paraelectric antimony sulfoiodide, r2SCAN+rVV10 optimized structure
functional: QSGW
calculated Eg: 2.71 eV
lab value: optical gap = 1.95 eV (paraelectric, 300 K, optical absorption edge)

Cs2Hg6S7 in P42nm
functional: r2SCAN+rVV10
atomisation energy per atom: 2.38 eV per atom

europium manganite in Pnma
functional: DFT-r2SCAN
m_spin(Eu): 6.27 μ_B
m_spin(Mn): 3.04 μ_B

tungsten oxytetrafluoride in P-1
functional: DFT-PBEsol
remark: it relaxed far from the starting structure
atomic volume: 18.8 Å³ per atom
lab value: WOF4 (C2/m): volume = 14.86 Å³/atom (diffraction)